DFT results

Q: What does DFT-PBEsol give for ordered CuGaSe$_{1.5}$S$_{0.5}$ [C2, #5] (P = 4 GPa)?
A: The volume is 19.7 Å³/atom.

Q: What does optB88-vdW give for intermetallic MoPt$_2$ [Immm, #71]?
A: The volume is 15.5 Å³/atom.
Measurements on it find a volume of 15.06 Å³/atom (diffraction).

Q: What does DFT-PBEsol give for intermetallic AuAg$_3$ [Fmmm, #69]?
A: The volume is 16.7 Å³/atom.

Task: estimate the DFT-HSE06 result for ordered Mg$_{0.75}$Cd$_{0.125}$Zn$_{0.125}$O [P4/mmm, #123].
Answer: volume 10.0 Å³/atom

Task: estimate the DFT-r2SCAN result for the calcium zirconium lead oxide CaZrPbO$_5$ [P$\bar{1}$, #2] (uniaxial strain ∥ [100]: -1.2%).
Answer: volume 14.1 Å³/atom

Task: estimate the DFT-PBEsol result for TaRuN2 [Pmma].
Answer: volume 10.0 Å³/atom

Task: estimate the AM05+U result for LuGeS [P4/nmm, #129].
Answer: volume 19.1 Å³/atom

Task: estimate the r2SCAN+rVV10 result for ordered Sn$_{0.2}$Ge$_{0.8}$ [Imma, #74].
Answer: volume 24.9 Å³/atom

Task: estimate the DFT-PBEsol result for the barium copper oxide Ba$_2$Cu$_3$O$_5$ [Cmmm, #65].
Answer: volume 14.6 Å³/atom

Task: estimate the Hartree-Fock result for the silver zinc gallium selenide AgZn$_2$GaSe$_4$ [I$\bar{4}$2m, #121] (uniaxial strain ∥ [110]: -2.4%).
Answer: volume 26.1 Å³/atom

Task: estimate the rVV10 result for AsP [P$\bar{3}$m1, #164].
Answer: volume 23.9 Å³/atom

Q: What does PBE0 give for the copper niobium fluoride CuNbF$_6$ [Fm$\bar{3}$m, #225]?
A: The volume is 17.7 Å³/atom.